RhAsS (space group Pca21) by PET-MAD-S 1.6 (machine-learned potential) => volume 16.3 Å³/atom
Ag2Sr2SiGe (space group P4mm, No. 99) by PBEsol => volume 23.9 Å³/atom
Sn2Pb3BeTe6 (space group C2/m, No. 12) by PBEsol => volume 30.2 Å³/atom
Cu2Sb-type AlMnGe, under uniaxial strain of -2% in the [001] direction by r2SCAN => volume 14.7 Å³/atom; vs experiment: unstrained AlMnGe (P4/nmm): volume = 15.15 Å³/atom (diffraction)
TiSi4TaC6 (space group P3m1) by r²SCAN+SOC => volume 11.4 Å³/atom
Mo2AgLaO8 (space group I-4, No. 82), under an applied pressure of 10 GPa by r2SCAN => volume 12.6 Å³/atom
Sb2Se3S (space group Cm, No. 8) by rVV10 => volume 28.5 Å³/atom
Bi2Sb2S3Te3 (space group R-3m, No. 166) by r²SCAN+D3(BJ) => volume 29.2 Å³/atom
Mn2MgO3 (space group C2/m, No. 12) by PBEsol => volume 10.1 Å³/atom
La2Ca3 (space group R-3m, No. 166), under an applied pressure of 4 GPa by PBEsol => volume 32.7 Å³/atom
PtHfSi (space group P6_3mc, No. 186) by HSE12 => volume 16.8 Å³/atom; vs experiment: PtHfSi (Pnma): volume = 15.91 Å³/atom (diffraction)
Mn2SrF6 (space group P-31m, No. 162) by HSE06 => volume 15.4 Å³/atom
AlCo2Ta (space group Fm-3m, No. 225), under uniaxial strain of -1.5% in the [110] direction by HSE06 => volume 13.0 Å³/atom
BaSnTe (space group P-6m2) by r2SCAN => volume 36.6 Å³/atom
AlRuBa2O6 (space group Fm-3m, No. 225) by MACE-MPA-0 (machine-learned potential) (remark: not the ground state) => volume 12.7 Å³/atom
312 MAX phase Ti3C2Ge, +0.8% (0001) biaxial strain by r2SCAN => volume 12.4 Å³/atom
CdZn2MgCa (space group I-4m2, No. 119) by PET-MAD-S 1.6 (machine-learned potential) => volume 21.6 Å³/atom
AlZnY2 (space group Fm-3m, No. 225) by HSEsol => volume 22.6 Å³/atom
L11-ordered CuAu by PBEsol => volume 14.5 Å³/atom; vs experiment: CuAu (P4/mmm): volume = 14.39 Å³/atom (diffraction)
CsLiTiF6 (space group P312) by LDA => volume 15.8 Å³/atom; vs experiment: CsLiTiF6 (Pbcn): volume = 15.73 Å³/atom (295 K, diffraction)
Si2N2O (space group Cmc2_1, No. 36), -0.8% (100) biaxial strain by r2SCAN => volume 11.7 Å³/atom; vs experiment: unstrained Si2N2O (Cmc21): volume = 11.82 Å³/atom (diffraction)
YMn2SnSi (space group Cmcm) by SevenNet-l3i5 (machine-learned potential) => volume 17.9 Å³/atom
CuAuZnGeSe4 (space group I-4) by r2SCAN => volume 23.1 Å³/atom
CdSr2As2 (space group Cmc2_1, No. 36) by SG4 => volume 28.0 Å³/atom; vs experiment: volume = 28.52 Å³/atom (150 K, diffraction)